InAg (space group #123), under biaxial strain of -0.5% in the (100) plane; PET-OMat-S (machine-learned potential); volume 21.0 Å³/atom
Mn$_{2}$PCl (space group #8); MACE-MPA-0 (machine-learned potential) (remark: doubtful: it relaxed to a cell whose proportions differ from the given one's by over 8%); volume 17.9 Å³/atom
VMo$_{2}$Ta$_{3}$C$_{6}$ (space group #6), under biaxial strain of -3% in the (100) plane; DFT (PBE); volume 10.3 Å³/atom
In2GaAlN4 (space group I-4), +1.5% biaxial strain in the (001) plane; SevenNet-0+D3(BJ) (machine-learned potential); volume 13.3 Å³/atom
CsCl-type HgLa (space group #221); PBE+D3; volume 28.7 Å³/atom [measured: volume 28.25 Å³/atom (diffraction)]
Na2TaNbO6 (space group R3); DFT (PBEsol); volume 11.9 Å³/atom
WSnO$_{5}$ (space group #107); MACE-MPA-0 (machine-learned potential); volume 19.4 Å³/atom
GeBiSbSe$_{4}$ (space group #119); DFT (PBEsol); volume 26.0 Å³/atom